{"compound": "HfZr2Ni3Al3", "space_group": "Amm2", "method": "DFT (PBEsol)", "average volume per atom [Å3/atom]": 15.5}
{"compound": "1T-HfS2", "space_group": "No. 164", "method": "DFT-LDA", "average volume per atom [Å3/atom]": 20.7}
{"compound": "MgZnTi2O6", "space_group": "No. 146", "method": "DFT (PBE)", "average volume per atom [Å3/atom]": 10.6}
{"compound": "ordered Mg0.75Zn0.25O", "space_group": "No. 221", "method": "vdW-DF-cx", "average volume per atom [Å3/atom]": 9.7}
{"compound": "Nb2O5", "space_group": "No. 11", "method": "PET-OMat-S+D3(BJ) (machine-learned potential)", "average volume per atom [Å3/atom]": 13.0, "observed": "Nb2O5 (C2/c): volume = 11.91 Å³/atom (diffraction)"}
{"compound": "SiGe4C", "space_group": "No. 8", "method": "AM05", "average volume per atom [Å3/atom]": 19.1}
{"compound": "TiNbNi2Al4", "space_group": "No. 25", "method": "DFT (PBEsol)", "average volume per atom [Å3/atom]": 14.2}
{"compound": "zinc-blende ZnS", "space_group": "No. 216", "method": "r2SCAN meta-GGA", "average volume per atom [Å3/atom]": 19.6, "observed": "volume = 20.51 Å³/atom (diffraction)"}